HSE gives LaGa2 [Fd-3m] a computed energy gap of 0.00 eV. In experiments on LaGa2 (P6/mmm), the band gap is 0 eV (a metal, no gap).
HSE predicts that orthorhombic CdB2O4 [Cccm] (uniaxial [100] strain of +1.6%, laterally clamped) has a computed energy gap of 4.89 eV.
PBEsol+DMFT gives orthorhombic TaMoSi2 [Pmm2] a computed energy gap of 0.00 eV.
SCAN+rVV10 predicts that monoclinic InGaAsP [Cc] has a computed energy gap of 0.87 eV.
HSEsol predicts that orthorhombic Ag2Se [Cmcm] has a computed energy gap of 1.32 eV. As measured, Ag2Se (P212121) has a band gap of 0.15 eV.
HSE gives η-Hf3N2 [R-3m] (at 4.5 GPa) a computed energy gap of 0.00 eV.
QSGW predicts that ferroelectric LiNbO3 [R3c] has a computed energy gap of 6.23 eV. In experiments on it, the band gap is 4.0 eV (approximate).
HSE gives ZnPbGeO4 [Pmc21] (remark: doubtful) a computed energy gap of 0.32 eV.
optB88-vdW gives trigonal Zr2CN [P3m1] a computed energy gap of 0.00 eV.
rMS-RPBEl predicts that tetragonal B2PAs [P-4m2] (uniaxial [100] strain of -3.6%, laterally clamped) has a computed energy gap of 0.89 eV.
r²SCAN gives tetragonal MgHgZn2Te4 [P-4m2] (at the lattice parameters of CdHgZn2Te4) a computed energy gap of 1.17 eV.
MS1 predicts that Si [Ia-3] (+1% biaxial strain in the (111) plane, other dimensions held) has a computed energy gap of 0.00 eV. Experimentally, unstrained Si (Ia-3) has a band gap of 0.03 eV (far-infrared transmission).
HSE predicts that orthorhombic ZrPb2 [Cmcm] has a computed energy gap of 0.00 eV.
HSE gives orthorhombic ordered Nb3Mo1.5W0.5 [Amm2] a computed energy gap of 0.00 eV.
HSE predicts that Mg3Zn2Te5 [I-4m2] (+0.75% uniaxial strain along [001]) has a computed energy gap of 2.62 eV.
PBEsol+DMFT predicts that Mn2Fe4Al5Sn [Imm2] has a computed energy gap of 0.00 eV.
HSE gives cubic ordered Si0.625Ge0.375 [P-43m] a computed energy gap of 1.08 eV.
HISS+SOC gives orthorhombic Nb2ZnGa5 [Cmmm] (at the lattice parameters of Hf2ZnGa5) a computed energy gap of 0.00 eV.
MS2 gives InTe [Fm-3m] (-3% uniaxial strain along [111], other dimensions held) a computed energy gap of 0.00 eV. Experiment gives unstrained InTe (tetragonal TlSe-type, I4/mcm) a band gap of 0.4 eV (77 K, scanning tunnelling spectroscopy).
HSE predicts that SrSn2S3 [I4/mmm] (on the lattice of CaSn2S3) (remark: doubtful) has a computed energy gap of 0.25 eV.
HSE03 gives tetragonal AgNi2AlO4 [I-42m] ((110)-plane biaxial strain: +2.4%) a computed energy gap of 1.80 eV.
optB88-vdW gives rhombohedral MoV2S6 [R-3] (uniaxial [11-20] strain of +2.4%, laterally clamped) a computed energy gap of 0.00 eV.
LDA+U predicts that monoclinic BaSrSb2As2 [Pm] has a computed energy gap of 0.00 eV.
HSE gives wurtzite MgSe [P63mc] (+1% biaxial strain in the (0001) plane) a computed energy gap of 3.52 eV. When unstrained MgSe (zinc blende, F-43m) is measured, the band gap is 4.05 eV (300 K).
HSE predicts that rhombohedral ordered Cd0.25Zn0.75S [R3m] (at 3 GPa) has a computed energy gap of 2.80 eV. Measurements on Cd0.25Zn0.75S (alloy, P63mc) find a band gap of 3.2 eV (film, optical absorption).
PBE0 predicts that monoclinic InSbTe3 [P21/m] (at the lattice parameters of BiSbTe3) has a computed energy gap of 1.06 eV.
HSE gives MgCdSnS3 [P3m1] a computed energy gap of 1.24 eV.
HSE predicts that trigonal In2AlP2N [P3m1] has a computed energy gap of 0.00 eV.
HSE03 gives tetragonal Cu2CaGeTe4 [I-42m] ((100)-plane biaxial strain: -2.4%) a computed energy gap of 1.16 eV.
WC gives cubic FrCsBaSrF6 [F-43m] a computed energy gap of 5.63 eV.
HSE gives orthorhombic SnPb3SSe2Te [Pmm2] a computed energy gap of 0.26 eV.
r²SCAN predicts that tetragonal TiNiSi2 [P4/nmm] has a computed energy gap of 0.00 eV.